First-principles data

formula; space group; system; method; result; experiment
CoMnFeO4; C2/c; -; r2SCAN+U; "density 5.22 g/cm³; formation energy ΔEcp relative to the most competing phases 12 meV/atom"; -
orthorhombic SrLuCuTe3; #63; -; r2SCAN; calculated energy gap 0.90 eV; -
hexagonal Sc5Tl3; #193; -; PBE; V/N 24.3 Å3/atom; -
trigonal LiFe3O6; #162; -; r2SCAN+U; V/N 11.4 Å3/atom; -
cubic LiCeMg4; #216; -; PBE; "density 2.61 g/cm³; formation energy ΔEcp relative to the most competing phases 119 meV/atom; cohesion energy 1.92 eV per atom; electronic DOS g(EF) 1.60 per eV per atom"; -
cubic YMgAu2; #225; -; r2SCAN; "density 10.27 g/cm³; cohesion energy 3.98 eV per atom; electronic DOS g(EF) 0.47 per eV per atom"; -
orthorhombic SrPt; #63; -; PBE; net spin moment 0.00 μB/atom; -
ZrRh3; P63/mmc; -; r2SCAN; "density 10.88 g/cm³; formation energy ΔEcp relative to the most competing phases 31 meV/atom; cohesion energy 6.21 eV per atom; electronic DOS g(EF) 0.74 per eV per atom"; -
monoclinic europium(II) metaborate (EuB2O4); #15; U: 5, valence: 2; r2SCAN+U, with Eu²⁺ and U = 5 eV; "position of the highest occupied 4f level (r2SCAN+U) 3.0 eV; energy position of the first unoccupied 4f state from r²SCAN+U 13.6 eV"; -
rhombohedral Ba2NbSbO6; #146; -; r2SCAN; V/N 16.4 Å3/atom; -
monoclinic TiSeI; #11; -; r2SCAN+rVV10; net spin moment 0.00 μB/atom; -
cubic TiTcAl2; #225; -; r2SCAN; V/N 14.8 Å3/atom; -
cubic Li4MgS3; #215; -; r2SCAN+rVV10; net spin moment 0.00 μB/atom; -
tetragonal Rb2PdI5; #123; -; r2SCAN+rVV10; E_f -0.95 eV per atom; -
monoclinic PbHf(PO4)2; #12; -; r2SCAN+rVV10; net spin moment 0.00 μB/atom; -
RbAgO2; Pmmm; -; r2SCAN+rVV10; V/N 16.8 Å3/atom; -
monoclinic NaCu(SO4)F; #15; -; r2SCAN; "maximum magnetic moment on an individual atom 0.72 μB; μ_0M_s 0.00 T; energy change from FM to the most stable non-FM ordering -25 meV per magnetic atom"; -
LuAP (lutetium orthoaluminate); -; gap: G0W0, wavelength: 589, thickness: 500; r2SCAN with independent particles and G0W0's gap, at long wavelengths; "zero-frequency IPA refractive index n(0) 1.87; IPA birefringence Δn(0) in the static limit 0.027"; refractive index = 1.94 (298 K, Ce-activated)
Na3YBr6; P21/c; -; r2SCAN; V/N 29.6 Å3/atom; -
ZnCrS2; I212121; -; r2SCAN+rVV10; V/N 19.8 Å3/atom; -
orthorhombic KAg2NbS4; #40; -; HSEsol; calculated energy gap 2.78 eV; -
monoclinic LiMg2MnO4; #12; -; PBE; E_f -2.19 eV per atom; -
cotunnite-type zirconium oxide; -; compare: structure; RPBE; "V0 (RPBE) 10.58 Å3/atom; E_form (GGA-RPBE) -3.081 eV per atom"; "ZrO2 (P21/c): volume = 11.70 Å³/atom (diffraction); ZrO2 (monoclinic, P21/c): formation enthalpy = -1100 kJ/mol (298 K)"
defect chalcopyrite zinc indium telluride; -; -; HSEsol; V/N 32.8 Å3/atom; -